First-principles data

ordered Mg0.5Zn0.5Te (P-4m2, No. 115) was studied in hybrid DFT (HSE06), where its average volume per atom equals 31.4 Å3/atom.
Within hybrid DFT (HSE06), LaScO3 (R-3c) is found to have an average volume per atom of 13.2 Å3/atom. In experiments on LaScO3 (Pnma), the volume is 13.31 Å³/atom (diffraction).
Within PBE0, Mg8NbO32Sc15 (R-3m, No. 166) is found to have an average volume per atom of 11.9 Å3/atom.
Al7InLa8O24 (Pm-3m, No. 221) was studied in r2SCANh, where its average volume per atom equals 11.2 Å3/atom.
ilmenite-type MnSnO3 (R-3) was studied in hybrid DFT (HSE06), where its average volume per atom equals 12.0 Å3/atom. In experiments on MnSnO3 (R-3), the volume is 12.02 Å³/atom (diffraction).
La27RuIr17 (P1) was studied in DFT (r2SCAN), where its average volume per atom equals 26.6 Å3/atom.
CdGeK2S4 (I-42m, No. 121) was studied in r2SCAN+rVV10, where its average volume per atom equals 23.9 Å3/atom.
Within DFT (r2SCAN), BiZr (Cmcm, No. 63) is found to have an average volume per atom of 25.4 Å3/atom. Measurements on it find a volume of 24.80 Å³/atom (293 K, diffraction).
Pt4Si4Tb3 (Immm, No. 71) was studied in DFT (r2SCAN), where its average volume per atom equals 18.6 Å3/atom.
Within r2SCAN+rVV10, Ga4Sb2SnTe (I-42m, No. 121) is found to have an average volume per atom of 29.0 Å3/atom.
Within DFT-LDA, NiP4Tc3 (Pm, No. 6) is found to have an average volume per atom of 12.8 Å3/atom.
MnO4P (Pnma, No. 62) was studied in r2SCAN+U, where its average volume per atom equals 11.0 Å3/atom.
N2RbV (I-42d, No. 122) was studied in r2SCAN+rVV10, where its average volume per atom equals 16.8 Å3/atom.
MgPd2 (Fd-3m) was studied in DFT (r2SCAN), where its average volume per atom equals 16.9 Å3/atom.
Within r2SCAN+rVV10, Pd2S3 (Pmmn, No. 59) is found to have an average volume per atom of 21.2 Å3/atom.
Within DFT (r2SCAN), L12 Al3Sc is found to have an average volume per atom of 17.0 Å3/atom.
C3Ta2Zr (P-3m1, No. 164) was studied in DFT (r2SCAN), where its average volume per atom equals 11.7 Å3/atom.
Within DFT (r2SCAN), ordoñezite (O6Sb2Zn) is found to have an average volume per atom of 11.3 Å3/atom. Measurements on it find a volume of 11.19 Å³/atom (diffraction).
Within HSEsol, double perovskite Ca3O6Te is found to have an average volume per atom of 12.6 Å3/atom.
Within hybrid DFT (HSE06), MgMn4O8 (P-1, No. 2) is found to have an average volume per atom of 11.1 Å3/atom.
Within DFT (r2SCAN), Sb3AsTe3 (R3m) is found to have an average volume per atom of 31.4 Å3/atom.
Ag3CsPr2Te5 (Cmcm, No. 63) was studied in r2SCAN+rVV10, where its average volume per atom equals 32.2 Å3/atom. As measured, it has a volume of 32.10 Å³/atom (293 K, diffraction).
Ba24O40OsSn7 (I-4, No. 82) (no spin) was studied in DFT (r2SCAN), where its average volume per atom equals 19.1 Å3/atom.
CaMoO4 (P4/nbm, No. 125) was studied in DFT (r2SCAN), where its average volume per atom equals 12.8 Å3/atom. Experiment gives CaMoO4 (I41/a) a volume of 12.98 Å³/atom (diffraction).